crystal, symmetry, case, theory, mean atomic volume [Å^3/atom], measured
TiCo6Ge6, "P6/mmm, No. 191", "biaxial ε∥ = -1%, (11-20) plane", GGA-PBE, 13.0, -
rhombohedral BaTiO3, -, uniaxial [0001] strain of +1.6%, GGA-PBEsol, 13.0, unstrained BaTiO3 (R3m): volume 12.84 Å³/atom (diffraction)
KBiSn2O6, Amm2, +2% uniaxial strain along [010], GGA-PBE, 14.4, -
Fe2Co6NiSi3, "I4/mmm, No. 139", -, GGA-PBEsol, 10.5, -
In3GaTe2Se2, "P3m1, No. 156", uniaxial [11-20] strain of -0.8%, SevenNet-l3i5+D3(BJ) (machine-learned potential), 31.3, -
PrBi2O4Br, P4/mmm, -, GGA-PBEsol, 17.4, volume 17.89 Å³/atom (diffraction)
beta-GaSe, "P63/mmc, No. 194", -, r2SCAN+D3(BJ), 24.5, volume 24.13 Å³/atom (diffraction)
CuIn2GeO6, P-6m2, -3% biaxial strain in the (11-20) plane, DFT-LDA, 11.3, -
LuTe, "P63/mmc, No. 194", -, PBE+D3(BJ), 26.6, LuTe (Fm-3m): volume 26.48 Å³/atom (diffraction)
InGaAl2Sb4, "P3m1, No. 156", -, PET-MAD-S 1.6 (machine-learned potential), 30.7, -
TiHf2Si6, "C222, No. 21", -, PET-OMat-S (machine-learned potential), 15.6, -
WNbCo6, "P4/mmm, No. 123", "biaxial ε∥ = +1.2%, (001) plane", GGA-PBEsol, 11.5, -
GaSnN2, "R-3m, No. 166", pressure: 7.5 GPa, GGA-PBE, 11.7, -
Nb3Mo3Al2, R32, -, GGA-PBE, 16.5, -
TiVO4, "Cmmm, No. 65", -, SevenNet-l3i5 (machine-learned potential), 10.5, -
delta-HfN, -, -, optB88-vdW, 11.7, volume 11.53 Å³/atom (diffraction)